Computed values

Compound & Space group & System & Theory & Remark & Result & experiment \\
\hline
Sr4P2O & Cmce & - & r2SCAN+rVV10 & - & F_vib(50 K) 30 meV per atom; F_vib(100 K) 25 meV per atom; F_vib(200 K) 3 meV per atom; F_vib(298 K) -30 meV per atom; F_vib(600 K) -172 meV per atom; F_vib(1000 K) -421 meV per atom & - \\
Rb5Li6B11O22 & C2 & - & r²SCAN & signs depend on the cell's orientation & SHG coefficient d22 0.18 pm/V; SHG coefficient d16 -0.13 pm/V; SHG coefficient d23 -0.10 pm/V; SHG coefficient d14 -0.07 pm/V & - \\
Ni4Ta2O9 & P-3c1 & - & r2SCAN+U & without LO-TO splitting & top zone-centre optical mode 801 cm-1 & - \\
BaCF & C2/m & - & r²SCAN & - & √⟨u²⟩ per Cartesian component for Ba at 0 K 0.039 Å; √⟨u²⟩ per Cartesian component for C at 0 K 0.078 Å; √⟨u²⟩ per Cartesian component for F at 0 K 0.070 Å & - \\
ZrSeS & P3m1 & - & HSE06 + spin-orbit coupling & - & undoped electrical conductivity over relaxation time along the a axis at 600 K 0.00013 ×10¹⁸ per Ω m s; undoped electrical conductivity over relaxation time along the a axis at 900 K 0.012 ×10¹⁸ per Ω m s; relaxation-time-normalized electrical conductivity of the undoped crystal parallel to the c axis at 600 K 4.1e-05 ×10¹⁸ per Ω m s; relaxation-time-normalized electrical conductivity of the undoped crystal parallel to the c axis at 900 K 0.0040 ×10¹⁸ per Ω m s & - \\
LaFeGe2O7 & P21/c & - & r2SCAN+U & without LO-TO splitting & top zone-centre optical mode 873 cm-1 & - \\
inverse perovskite Ba3GeO & Pnma & T/K = 300 & r2SCAN+rVV10 & - & κ_L,a 1.1 W m-1 K-1; κ_lat (b axis) 1.2 W m-1 K-1; c-axis lattice thermal conductivity 1.2 W m-1 K-1 & thermal conductivity 0.77 W/(m K) (polycrystal, 80.4% dense, 300 K, less the electrons' part, laser flash) \\
AsPO5 & C2/c & holes & HSE06 + spin-orbit coupling & - & thermopower S with 1e+18 carriers/cm³ at 900 K 855 μV/K; thermopower S with 1e+19 carriers/cm³ at 900 K 657 μV/K; thermopower S with 1e+20 carriers/cm³ at 900 K 459 μV/K; thermopower S with 1e+21 carriers/cm³ at 900 K 264 μV/K & - \\